Computed values

When tetragonal GaAlTe₂ (I4/mcm) (in the unit cell of GaAlSe₂) is calculated with r2SCAN meta-GGA, the average nearest-neighbour interatomic distance is 2.704 Å and the mean bond length between the Te site and its 2 nearest neighbours is 2.573 Å. When orthorhombic Ti₂Nb₂FeAl₇ (Imm2) is calculated with PET-OMat-S (machine-learned potential) (remark: without LO-TO splitting), the highest Γ-point phonon frequency is 359 cm^-1. When CdHg3Zn3Te7 (R3m) (-1.2% biaxial strain in the (0001) plane) is calculated with DFT (PBEsol), the strain energy Es is 2.440 meV atom⁻¹ and the direction-averaged in-plane stress σip (positive for tension) is -0.983 GPa. We ran rev-vdW-DF2 on tetragonal Bi₃Se₃O₂ (I4/mmm) (remark: doubtful: the gap is so narrow that the bands may be inverted) and found that its me* is 0.19 m_0. We ran r2SCAN meta-GGA on orthorhombic Ag₃BrI₂ (Imm2) and found that its directionally averaged hole effective mass (harmonic mean) is 0.547 m_0, its arithmetic mean of the Voigt and Reuss shear moduli is 4.16 GPa, its E_VRH is 11.93 GPa, its Poisson's ratio (Hill) is 0.434 and its longitudinal sound velocity vl (polycrystalline) is 2.567 km/s. When trigonal SrTaAsO₆ (P312) is calculated with MACE-MPA-0 (machine-learned potential), the elastic modulus C44 is 33.01 GPa, the Poisson's ratio (Hill) is 0.293, the longitudinal sound velocity vl (polycrystalline) is 5.171 km/s, the speed of sound (shear waves, polycrystal) is 2.799 km/s and the Debye characteristic temperature from elastic data is 385.0 K. Experiment gives C4H10NO5Re (Pca21) a = 12.44, b = 5.748, c = 11.042 Å (100 K, diffraction, on the paper's own axes). When orthorhombic C₄H₁₀NO₅Re (Pca2₁) (at 1.5 gigapascals) is calculated with r2SCAN+D3(BJ), the unit cell dimension a is 12.08 Å, the b lattice parameter is 5.481 Å, the unit cell dimension c is 10.81 Å, the density is 3.141 g cm⁻³, the average nearest-neighbour interatomic distance is 1.247 Å and the minimum first-shell coordination distance d_min of H is 1.028 Å. When hexagonal CoNiMn₂ (P6̄m2) is calculated with PBEsol+DMFT, the largest paramagnetic-state d-shell local moment at long times is 1.383 μ_B, the largest unscreened (instantaneous) d-shell local moment is 2.437 μ_B and the quasiparticle mass enhancement 1/Z is 1.904. We ran DFT (PBEsol) on monoclinic ScAlO₃ (scandium aluminate) (P2₁/m) and found that its formation enthalpy is -3.3 eV atom⁻¹. When rhombohedral ZnSe (zinc(II) selenide) (R3m) (ε_biax = +1% in the (0001) plane) is calculated with Stillinger-Weber (force field), the strain energy Es is 1.598 meV atom⁻¹ and the direction-averaged in-plane stress σip (positive for tension) is 1.159 GPa. Experiment gives CaCO3 (R-3c) a volume of 12.24 Å³/atom (diffraction). We ran HSE06 hybrid DFT on CaCO3 (R32) and found that its volume per atom is 13 A^3/atom. We ran EAM (force field) on rhombohedral Pt₂Au₃ (R3̄m) (at 4 gigapascals) and found that its volume per atom is 17 A^3/atom. When triclinic Cu₂HgSnS₂Se₂ (P1) is calculated with PET-OMat-S (machine-learned potential), the volume per atom is 24 A^3/atom. When Ca2NiGa3Al4 (P-4m2) is calculated with r2SCAN+rVV10, the density of states within about 0.2 eV of the Fermi energy is 0.320 states/eV per atom. When monoclinic YInTa₂O₈ (P2) (in the unit cell of LaYTa₂O₈) is calculated with DFT (PBEsol), the optical absorption threshold at 10 per micron is 3.698 eV, the reflectance (589 nm) is 16.82 %, the real refractive index (589 nm) is 2.391, the extinction coefficient at 589 nm is 0.000, the real refractive index (193 nm) is 1.840 and the extinction coefficient at 193 nm is 1.196. When tetragonal ZrHg₂Sb (I4̄m2) (ε_biax = -2.4% in the (001) plane) is calculated with SCAN+rVV10, the density of states within about 0.2 eV of the Fermi energy is 0.380 states/eV per atom, the Fermi-surface average of vF is 5.587 10⁵ m/s, the strain energy Es is 14.48 meV atom⁻¹ and the direction-averaged in-plane stress σip (positive for tension) is -4.766 GPa.